Computed values

Calculations on HfB2O5 in P3_121 with hybrid DFT (HSE06) yield a calculated band-gap energy of 5.68 eV.
With DFT (r2SCAN), we obtain for Tb8CrTe13Cl in Cmc21 (remark: 4f moments left out; the magnetic order is undecided) a net magnetic moment μ of 0.13 Bohr magnetons per atom.
Calculations on the AlZnLa3SeS6(10-10) surface in P6_3 with r²SCAN+rVV10 yield an electron affinity (semilocal DFT) of 3.01 eV and a semi-local DFT ionization potential (IP) of 5.17 eV.
Calculations on tetragonal strontium tin oxide with r²SCANh yield a net magnetic moment μ of 0.00 Bohr magnetons per atom.
Calculations on the (001) surface of NbVO5 in P4/nmm with DFT (r2SCAN) yield a specific surface energy of 0.32 J/m^2.
Calculations on tetragonal BaO2 in I4/mmm with DFT (r2SCAN) yield a ρ_calc of 5.65 g/cm³ and a cohesive energy of the solid of 4.66 eV/atom. In the lab, BaO2 (I4/mmm) shows a density of 5.43 g/cm³ (tetragonal).
With r²SCAN+rVV10, we obtain for VNiAgO4 in P4_122 an enthalpy of formation of -1.68 eV/atom.
With r²SCAN+rVV10, we obtain for Hf5Tl2Rb2O12 in P-3 a ρ_calc of 8.31 g/cm³ and a cohesive energy of the solid of 6.54 eV/atom.
With hybrid DFT (HSE06), we obtain for β-bismuth orthotantalate a calculated direct band gap of 4.27 eV, a ρ_calc of 9.19 g/cm³ and a decomposition energy ΔEd (compound minus competing phases) of 13 meV/atom. When BiTaO4 (P-1) is measured, the band gap is 2.77 eV (powder, UV-visible diffuse reflectance). When BiTaO4 (phase not stated) is measured, the density is 9.149 g/cm³ (from XRD lattice parameters).
With DFT (r2SCAN), we obtain for the InSr4O5(130) surface in I4 a r2SCAN E_ads(H2, molecular) of -0.10 eV.
Calculations on GaCaB3O7 in Cmme with hybrid DFT (HSE06) yield a min[E_CB2(k) − E_CB1(k)] for k near the CBM (HSE06, up to 5 eV) of 1.04 eV.
With DFT (r2SCAN), we obtain for the (201) facet of rynersonite (calcium metatantalate) a specific surface energy of 1.00 J/m^2.
Calculations on Ni2V2O7 (nickel(II) pyrovanadate) in P-3 with r²SCAN+rVV10 yield a shear modulus μ of 54 GPa and a Young's modulus of 136 GPa.
With DFT (r2SCAN), we obtain for La2Ni3PdSb4 in P-4m2 a net magnetic moment μ of 0.00 Bohr magnetons per atom.
With DFT (r2SCAN), we obtain for Bi4Hg2Pt5Pd2Te2 in R-3m an enthalpy of formation of -0.22 eV/atom.
With DFT (r2SCAN), we obtain for AlZnON in P3m1 a volume of 11.0 Å³/atom.
With a learned potential (on structures that it relaxed and DFT didn't), we obtain for minium (lead tetroxide) (ion: O, by: vacancy, directions: 1) a MLIP migration energy for vacancy-mediated O diffusion along the most favorable pathway of 0.48 eV.
With r²SCAN+rVV10, we obtain for Zr8KGe8Sb4Te4 in Cmmm an incompressibility of 55 GPa.
Calculations on Hg30GdLiSe8S24 in Cm with r²SCAN+rVV10 yield an enthalpy of formation of -0.30 eV/atom.
With DFT (r2SCAN), we obtain for Zn2CdMg3As4 in P4_2mc a ρ_calc of 4.49 g/cm³, a decomposition energy ΔEd (compound minus competing phases) of 31 meV/atom and a cohesive energy of the solid of 2.54 eV/atom.
With SCAN, we obtain for Cu3O in P-31m a volume of 10.6 Å³/atom.
Calculations on the (110) facet of Mg2TiO4 (dimagnesium titanate) in P2/c with DFT (r2SCAN) (remark: may be polar) yield a specific surface energy of 1.39 J/m^2.
With a hydrogen-like model (on r²SCAN's band mass), we obtain for the point defect V_N in SnGa2ZnN4 in Pc (remark: a hydrogen-like estimate) a donor ionisation energy EC − ED calculated with DD-RSH-CAM of 0.02 eV and a deepest defect level from the nearest band edge (DD-RSH-CAM) of 0.02 eV.
With r²SCAN+rVV10, we obtain for IrOsSbTeS2 in Pca21 a shear modulus μ of 107 GPa and a Young's modulus of 264 GPa.